Within r2SCAN+rVV10, InPtS₄ (P2₁/m, monoclinic) is found to have a volume of 22 Å³/atom. NZnZr (Pmma, orthorhombic) was studied in r²SCAN, where its volume equals 13 Å³/atom. FeF₃ (iron(III) fluoride) (P6/mmm, hexagonal) was studied in r2SCAN+U, where its volume equals 16 Å³/atom. When FeF3 (R-3c) is measured, the volume is 12.98 Å³/atom (diffraction). InS (C2/m) was studied in r2SCAN+rVV10, where its volume equals 27 Å³/atom. In the lab, InS (Pnnm) shows a volume of 23.29 Å³/atom (diffraction).